DFT results

With r²SCAN, we obtain for Al6 Ni1 O12 Ti1 [No. 2] a volume of 8.9 Å³ per atom. With HSE, we obtain for Bi1 In1 O6 Sr2 [No. 14] a calculated direct gap Eg^dir of 2.20 eV and a calculated electronic band gap Eg with SOC included of 2.21 eV. With r²SCAN, we obtain for S1 V5 W4 [No. 63] an E_f of -0.26 eV atom⁻¹. Calculations on Ba2 K3 O6 Ta1 [No. 12] with G₀W₀@r2SCAN yield a one-shot GW band gap of 5.05 eV. With r2SCAN+rVV10, we obtain for Hg3ZnSe4 [I-42m] an E_f of -0.37 eV atom⁻¹. Calculations on the Al1 Pt2 Zr1 (10-10) surface [No. 194] with GGA-PBEsol yield a specific surface energy of 2.14 J/m2. With r²SCAN, we obtain for Hf3ZrNi4 [Pmm2] a ρ_calc of 11.09 g cm⁻³, an energy relative to competing phases of 1 meV/atom, a cohesive energy of the solid of 5.91 eV atom⁻¹ and a N(EF) of 0.53 per eV per atom. Calculations on Mg1 Te1 [No. 216] with HSE06+D3 yield an E_f of -0.97 eV atom⁻¹. Measurements on Mg1 Te1 (P63mc) find a formation enthalpy of -1.08 eV/atom (powder, tabulated experimental enthalpy). Calculations on Ag2 Ca1 O4 Sn1 [No. 15] with r2SCAN+rVV10 yield a ρ_calc of 6.09 g cm⁻³, an energy relative to competing phases of 20 meV/atom and a cohesive energy of the solid of 4.58 eV atom⁻¹. With r2SCAN+rVV10, harmonic, we obtain for Pd1 Sn1 Te3 [No. 166] a min ω_opt(Γ) (r2SCAN, < 0 if imaginary) of 23 cm-1, an ω_max(Γ) (r2SCAN, no LO-TO splitting) of 179 cm-1, an ω_min at cell-doubling q-points (r2SCAN, negative if imaginary) of 10 cm-1, a r²SCAN minimum phonon frequency (negative if imaginary, otherwise set to 0) of 0 cm-1, a highest r2SCAN phonon frequency of 179 cm-1 and a mode-averaged phonon frequency ω_avg from the r2SCAN meta-GGA of 107 cm-1. Calculations on the Mo1 O3 (11-23) surface [No. 161] with r2SCAN+U yield a specific surface energy of 0.59 J/m2. With a fit to the RPA's screening (on r2SCAN's bands), we obtain for Cd3 Hg2 S4 Te1 [No. 119] a range-separation parameter μ of 1.18 Å⁻¹. With r2SCAN+rVV10, we obtain for SnGe4Si3 [P-43m] an E_f of 0.06 eV atom⁻¹. With r²SCAN, we obtain for the Ba5 Nb2 O11 (001) surface [No. 63] (remark: may be polar) a specific surface energy of 1.09 J/m2. Calculations on Cu1 O6 Ta2 [No. 71] with r2SCAN+U yield a K0 of 204 GPa. With r2SCAN+U, we obtain for Ca1 Cu3 O12 Pt4 [No. 204] (remark: the magnetic order is undecided) a magnetization M of 0.15 μ_B/atom. Calculations on the I7 Nb3 (010) surface [No. 64] (slab: large) with the study of adsorption in HSE06 (starting from r2SCAN+rVV10's structures) yield a CO adsorption energy (HSE06) of -0.55 eV. Calculations on Ta12Nb3Hg3N7 [C2/m] with r²SCAN yield a ρ_calc of 14.38 g cm⁻³, an energy relative to competing phases of 47 meV/atom, a cohesive energy of the solid of 6.81 eV atom⁻¹ and a N(EF) of 0.31 per eV per atom. Calculations on Bi1 K1 Na1 S2 [No. 2] with DD-r2SCANH with spin-orbit coupling yield a calculated electronic band gap of 2.28 eV. Calculations on GeO2 [P-3m1] with HSE yield a calculated electronic band gap of 5.20 eV. When GeO2 (amorphous) is measured, the optical gap is 5.63 eV. With r²SCAN, we obtain for SrNd2O4 [Pnma] (remark: 4f moments left out) a magnetization M of 0.00 μ_B/atom. With r²SCAN, we obtain for KLi5Nb6O12 [P-3m1] an elastic shear modulus of 107 GPa and an elastic modulus (E) of 265 GPa. Calculations on LaYCu2O2Se2 [P4mm] with HSE yield a calculated direct gap Eg^dir of 2.36 eV and a calculated electronic band gap Eg with SOC included of 2.27 eV. With r²SCAN, we obtain for Cu at an interstitial site (Cu(i)) in Cr3 Gd2 O12 [No. 70] a V(host + one Cu atom) − V(host) of -0.7 Å3 and a change in total magnetic moment of the cell on adding one Cu atom of 0.00 μ_B. With HSE, we obtain for O6 Ru1 Y2 [No. 14] a calculated direct gap Eg^dir of 1.35 eV and a calculated electronic band gap Eg with SOC included of 1.25 eV. Calculations on Ga3 Ge1 [No. 225] with r2SCAN+rVV10 yield a magnetization M of 0.00 μ_B/atom. Calculations on TiGe [I41/amd] with r²SCAN yield a volume of 16.0 Å³ per atom. With r²SCAN, we obtain for the (112) surface of LiMgAl2 [I4/mmm] a specific surface energy of 0.70 J/m2. With r2SCANh, we obtain for As1 Ga4 P3 [No. 215] an E_f of -0.53 eV atom⁻¹. Calculations on Hf2Nb2C3As [P63/mmc] (rich: C) with GGA-PBEsol yield a γ (most stable face and termination, C-rich limit) of 1.09 J/m2 and a C-rich-limit work function ϕ of the energetically favoured termination of the easiest-to-form face of 5.34 eV. With r²SCAN, we obtain for full-Heusler Co2FeSi a ρ_calc of 7.63 g cm⁻³, a cohesive energy of the solid of 5.11 eV atom⁻¹ and a N(EF) of 0.167 per eV per atom. Calculations on Mg3 Mo6 O16 Rb2 [No. 164] with r²SCAN yield an elastic shear modulus of 48 GPa and an elastic modulus (E) of 127 GPa.